At the WC level, VTiN (space group P3m1) shows a volume of 11.1 Å^3/atom.
At the OFR2 level, ScCu4Zn (space group F-43m) shows a volume of 13.3 Å^3/atom.
At the BEEF-vdW level, BaSiP2O8 (space group C2/m) (3 GPa) shows a volume of 12.4 Å^3/atom.
At the HSE06 level, Al2BiLaO6 (space group Imm2) (ε_[100] = -1.5%, uniaxial) shows a volume of 10.8 Å^3/atom.
At the HSE06 level, chalcopyrite SnCdAs2 (-0.5% biaxial strain parallel to (100)) shows a volume of 28.1 Å^3/atom.
At the r²SCAN level, ordered NaLiZnSe0.5S1.5 (space group Cm) shows a volume of 18.8 Å^3/atom.
According to r2SCAN+D3(BJ), Zr3S3Se2Te (space group P3m1) (-0.8% biaxial strain in the (0001) plane) has a volume of 24.6 Å^3/atom.
At the AM05 level, Zn4LaBa (space group P6/mmm) shows a volume of 24.5 Å^3/atom.
According to HSE03, InZn3LaBa (space group P3m1) has a volume of 28.0 Å^3/atom.
According to LDA, ordered Cd0.6Hg0.4S0.8Te0.2 (space group Imm2) has a volume of 26.2 Å^3/atom.
According to r2SCAN+SOC, AlAg (space group Cmme) has a volume of 16.4 Å^3/atom. Experiment gives AlAg (R-3m) a volume of 17.18 Å³/atom (diffraction).
According to HISS, D022 Al3Hf (space group I4/mmm) has a volume of 17.0 Å^3/atom.
According to vdW-DF-cx, LaTaN2Te (space group P4mm) has a volume of 20.4 Å^3/atom.
According to PET-MAD-S 1.6 (machine-learned potential), PbZrLa (space group P4/nmm) has a volume of 29.5 Å^3/atom.
At the SCAN+rVV10 level, ordered In0.5Ga0.5As (space group Cm) shows a volume of 25.1 Å^3/atom.
According to SG4, Ir2RhNb (space group P4/mmm) has a volume of 14.5 Å^3/atom.
According to r2SCAN+SOC, ordered Sn0.75Si0.25 (space group Pmma) has a volume of 31.1 Å^3/atom.
According to LDA, Rh3Zr2Y (space group P4/mmm) has a volume of 17.6 Å^3/atom.
At the r²SCAN level, Al2BaTe4 (space group I422) shows a volume of 36.1 Å^3/atom. As measured, Al2BaTe4 (P4/nbm) has a volume of 34.77 Å³/atom (diffraction).
At the PET-OMat-S (machine-learned potential) level, AlGa2BP4 (space group P3m1) shows a volume of 18.5 Å^3/atom.
According to r²SCAN, SnSrK2S4 (space group I-42m) (-3% biaxial strain parallel to (001)) has a volume of 25.7 Å^3/atom.
At the GGA-PBEsol level, ordered Rb0.5Na0.5TlBr0.5Cl1.5 (space group Pm) shows a volume of 31.8 Å^3/atom.
At the vdW-DF3-opt2 level, Cl (space group Fmmm) (at 2 GPa) shows a volume of 24.2 Å^3/atom. In the lab, Cl (Cmce) at ambient pressure shows a volume of 27.53 Å³/atom (22 K, diffraction).
At the r²SCAN level, MoTa5 (space group P4/mmm) shows a volume of 17.6 Å^3/atom.